C8H7Cl2N3S (P-1): calculated and measured properties

Volume
- measured: 12.18 Å³/atom (113 K, diffraction)
- calculated, r2SCAN+rVV10: 11.89 Å³/atom